DFT results

Within r2SCAN, B2NP in Pmm2, No. 25 (remark: doubtful) is found to have a hole conductivity effective mass (directional harmonic mean) of 0.447 m_e.

Within PET-OMat-S (machine-learned potential), Ag5NiSn2 in Pm, No. 6 ((100) biaxial strain, ε_∥ = +3.6%, ε_⊥ = 0) is found to have an E_strain of 21.38 meV per atom and an average in-plane stress (tensile positive) of 4.676 GPa.

Within PBE+U, LiCoMnO4 in Imma, No. 74 is found to have an average volume per atom of 9.6 Å3/atom.

Al4PAs2Sb in R3m (+1% uniaxial strain along [0001]) was studied in r2SCAN, where its average volume per atom equals 23.9 Å3/atom.

Nb2Mo4IrPt in Pm (-1.6% uniaxial strain along [010]) was studied in PW91, where its electronic density of states near the Fermi level (within about 0.2 eV) equals 1.143 states/eV per atom, its E_strain equals 5.307 meV per atom and its uniaxial stress σ (positive in tension) equals -6.609 GPa.

Within TPSS, Co4NiAl5 in P4/m, No. 83 is found to have an electronic density of states near the Fermi level (within about 0.2 eV) of 0.456 states/eV per atom, a spin polarization near E_F of 46.95 % and a largest single-site spin moment (m_max) of 0.382 Bohr magnetons.

Within HSE06@PBE, ordered Ga0.5Al0.5P0.5As0.5 in P3m1, No. 156 is found to have a calculated minimum direct energy gap of 1.977 eV.

Within PBEsol, ordered Mg0.5Zn0.5O in Pmc2_1, No. 26 ([100] axis strained by +3%, remaining dimensions unchanged) is found to have a total (electronic + ionic) dielectric constant of 8.1.

Within PET-OMat-S (machine-learned potential), Pt2Sn3 in P6_3/mmc, No. 194 is found to have an average volume per atom of 22.4 Å3/atom. Experiment gives it a volume of 21.08 Å³/atom (diffraction).

As3N5 in Imm2, No. 44 (ε_biax = -1.2% in the (100) plane) was studied in r2SCAN, where its largest As–ligand distance in the first coordination shell equals 1.882 Å and its strain perpendicular to the (100) plane equals 0.101 %.

ordered Ga0.5Al0.5P in R3m, No. 160 was studied in PBE, where its mass density equals 3.156 g cm⁻³, its average nearest-neighbour interatomic distance equals 2.383 Å, its a-axis lattice constant equals 3.894 Å, its c lattice constant equals 19.07 Å and its average distance from the P site to its 4 nearest neighbors equals 2.384 Å.

MnFeCo6 in P4/mmm was studied in r2SCAN, where its total magnetic moment per atom equals 1.95 Bohr magnetons per atom.